Simulation summary

Compound & Symmetry & Method & Remark & V/N [Å^3/atom] & lab value \\
\hline
β-SbO$_{2}$ & - & GAM & - & 13.5 & volume 12.66 Å³/atom (diffraction) \\
ScTa$_{2}$VRu$_{4}$ & P4/mmm, #123 & PET-OMat-S (machine-learned potential) & - & 15.5 & - \\
CoNi$_{4}$Ag$_{3}$ & Cmmm, #65 & N12 & - & 12.9 & - \\
ordered Ta$_{0.8}$Nb$_{0.2}$W & Cmmm, #65 & PBEsol & - & 16.5 & - \\
Cd$_{2}$Zn$_{4}$S$_{2}$Te$_{3}$Se & Cm, #8 & PBEsol & - & 25.7 & - \\
YbNi$_{2}$Ge$_{2}$ & I4/mmm, #139 & PBEsol & - & 15.6 & - \\
Y$_{3}$GaSe$_{2}$ & Immm, #71 & MACE-MPA-0 (machine-learned potential) & - & 24.7 & - \\
Na$_{2}$ScSbSe$_{3}$S & Pm, #6 & PET-OMat-S+D3(BJ) (machine-learned potential) & - & 23.0 & - \\
hexagonal diamond Si & P63/mmc & PBEsol & - & 20.0 & Si (Fd-3m): volume 20.02 Å³/atom (298 K, diffraction) \\
MgSc$_{7}$Rh$_{2}$Ag$_{6}$ & I4mm, #107 & LDA & - & 17.6 & - \\
Al$_{5}$GaN$_{5}$P & R3, #146 & r2SCAN & - & 11.9 & - \\
CoNiAl$_{2}$ & P4/mmm, #123 & MACE-MPA-0 (machine-learned potential) & - & 11.8 & - \\
Sr2MgSb2 & Cmc21 & SOGGA & - & 32.8 & - \\
ordered AgIn$_{0.5}$Ga$_{0.5}$S$_{2}$ & C2/m, #12 & PET-OMAD-S (machine-learned potential) & - & 21.7 & - \\
K$_{2}$TlVSe$_{4}$ & I$\bar{4}$2m, #121 & PET-OMat-S (machine-learned potential) & - & 32.0 & - \\
LaFeCoAsN & Cmc21 & r2SCAN & doubtful & 15.0 & - \\
KLiMgO$_{2}$ & C2/m, #12 & MACE-MPA-0+D3(BJ) (machine-learned potential) & - & 13.0 & - \\
BeAg2SnTe4 & I-42m & PET-MAD-S 1.6 (machine-learned potential) & - & 30.5 & - \\
CaP & P$\bar{6}$2m, #189 & r2SCAN+D4 & - & 24.0 & - \\
BaCaLa & P4/nmm & r2SCAN & - & 47.9 & - \\
ordered BaMg$_{0.75}$Cd$_{0.25}$ & Im$\bar{3}$m, #229 & r2SCAN & - & 40.9 & - \\
HfNb$_{2}$Ga$_{2}$ & P4/mbm, #127 & r2SCAN & - & 17.4 & - \\
Pu$_{2}$O$_{3}$ & P$\bar{3}$m1, #164 & MACE-MPA-0 (machine-learned potential) & - & 14.8 & volume 15.21 Å³/atom (diffraction) \\
VSn$_{2}$Se$_{6}$ & C2/m, #12 & r2SCAN+D3(BJ) & - & 24.2 & - \\
W2PdPt5 & C222 & EAM (force field) & - & 15.9 & - \\
Ge$_{5}$Sb$_{3}$ & Pm$\bar{3}$m, #221 & PET-OMat-S (machine-learned potential) & - & 23.5 & - \\
ordered GeTe$_{0.75}$Se$_{0.25}$ & Pm$\bar{3}$m, #221 & rev-vdW-DF2 & - & 25.8 & - \\
Ca3MgC6 & Pm & PBEsol & - & 15.4 & - \\
SrCo$_{4}$Ge$_{6}$ & I$\bar{4}$2m, #121 & PBEsol & - & 15.2 & - \\
CuAsO$_{4}$ & I4$_{1}$md, #109 & MACE-MPA-0+D3(BJ) (machine-learned potential) & - & 9.8 & - \\
WSTe & Amm2, #38 & r2SCAN+D3(BJ) & - & 21.4 & - \\
Zr3CAs & Cmcm & PET-OMAD-S (machine-learned potential) & - & 16.8 & - \\